LaBN₂ (P1̄, no. 2) was studied in PBEsol, where its mean atomic volume equals 12 Å3/atom. Experimentally, it has a volume of 12.64 Å³/atom (diffraction).
CdHgZn₂Te₄ (Cm, no. 8) (uniaxial strain ∥ [010]: +3%) was studied in PBE, where its longest Cd–X distance (X = first-shell neighbor) equals 2.861 Å and its mean transverse normal strain equals -0.902 %.
TaCoRe (P3m1) was studied in PBE, where its density ρ equals 15.82 g/cm^3, its nearest-neighbor distance averaged over all atoms equals 2.679 Å, its length of lattice vector a equals 4.387 Å, its lattice constant c equals 2.684 Å and its mean distance d_avg of the 8 nearest atoms from the Re site equals 2.687 Å.
CoNiSi₄ (R3̄m, no. 166) was studied in PBE, where its mean atomic volume equals 13 Å3/atom.
Ta2O5 (Pmm2) was studied in GLLB-SC, where its calculated bandgap energy equals 4.3 eV. In the lab, Ta2O5 (phase not stated) shows a band gap of 4.0 eV.
YAlO3 (R3) was studied in PBEsol, where its formation energy per atom equals -3.2 eV per atom. In experiments on YAlO3 (perovskite, Pnma), the formation enthalpy is -1813.4 kJ/mol (298 K).
Within PBE, Li₂BC₂ (I4/mmm, no. 139) (fixed Sc₂BC₂ cell) is found to have an electronic density of states near the Fermi level (within about 0.2 eV) of 0.511 states/eV per atom.
Within PBE+D3(BJ), SnGe3Si2N8 (Pm) (+0.5% biaxial strain in the (001) plane) is found to have a mean atomic volume of 12 Å3/atom.
berndtite (tin disulfide) (P3̄m1, no. 164) (+0.8% biaxial strain parallel to (0001)) was studied in PBE+D3(BJ), where its length of lattice vector a equals 3.699 Å, its lattice constant c equals 5.762 Å, its density ρ equals 4.447 g/cm^3, its nearest-neighbor distance averaged over all atoms equals 2.591 Å, its shortest Sn–X distance (X in the first shell) equals 2.591 Å and its longest Sn–X distance (X = first-shell neighbor) equals 2.591 Å. In experiments on unstrained SnS2 (hexagonal, P-3m1), the density is 4.5 g/cm³. In experiments on unstrained SnS2 (trigonal layered, P-3m1), a = 3.646, c = 5.893 Å (single crystal, single-crystal XRD).
CsPbFBr2 (P4/mmm) (-1.5% uniaxial strain along [110]) was studied in LDA, where its mean transverse normal strain equals 0.611 %.
hexagonal-diamond Ge (P63/mmc) (-2.4% biaxial strain in the (10-10) plane) was studied in SCAN, where its mean atomic volume equals 22 Å3/atom. Experiment gives unstrained Ge (Fd-3m) a volume of 22.63 Å³/atom (298 K, diffraction).
A two-dimensional (2D) nanosheet of ZrSSe was studied in LDA (remark: doubtful), where its me* equals 0.39 m_e.
Fe2Ni (P-3m1) was studied in r2SCAN, where its magnetic moment equals 2.1 μ_B/atom.
Within revPBE, ZrTa₂TiSi₄ (Pmm2, no. 25) (uniaxial strain ∥ [010]: +1.5%) is found to have an electronic density of states near the Fermi level (within about 0.2 eV) of 0.550 states/eV per atom.
Within revPBE, cubic PbZrO3 (Pm-3m) is found to have a calculated Eg^dir of 2.509 eV.
Within SevenNet-0+D3(BJ) (machine-learned potential), Sc₂Cd₃SnO₈ (Cm, no. 8) (uniaxial strain ∥ [001]: +1%) is found to have an E_strain of 0.381 meV per atom and a longitudinal stress in uniaxial tension (+) or compression (−) of 0.889 GPa.
Within PBE, tetragonal PbTiO3 (P4mm) (-1.5% uniaxial strain along [110]) is found to have a mean transverse normal strain of 0.758 %.
Within r2SCAN, PbZrO₂Se (P4/mmm, no. 123) (at 5 gigapascals) is found to have a direction-averaged hole mass mh (harmonic mean) of 0.179 m_e.
C40 NbSi2 (P6222) was studied in PBE, where its mean atomic volume equals 15 Å3/atom. Measurements on NbSi2 (P6222) find a volume of 14.60 Å³/atom (diffraction).
TlSe-type thallium indium ditelluride was studied in GLLB-SC, where its me* equals 0.19 m_e.
Within WC, layered lithium nickel oxide (+2.4% biaxial strain parallel to (0001)) is found to have a calculated bandgap energy of 0.0 eV. In experiments on unstrained LiNiO2 (R-3m), the band gap is 0.4 eV (powder).
Within HSE06@PBE, Mg₃Cd₅Te₈ (Pm, no. 6) is found to have a calculated bandgap energy of 1.8 eV.
Within PBEsol, a two-dimensional (2D) nanosheet of Sn₂ZrPtS₄Se₄ (ΔL/L0 = +3% along the in-plane direction orthogonal to a shortest lattice vector, other dimensions clamped) is found to have an E_strain of 7.587 meV per atom and a 2D uniaxial stress σ (positive in tension) of 2.013 N/m.
TiMoN₂ (P3̄m1, no. 164) was studied in r2SCAN, where its electronic density of states near the Fermi level (within about 0.2 eV) equals 0.326 states/eV per atom and its average Fermi velocity equals 3.543 10⁵ m/s.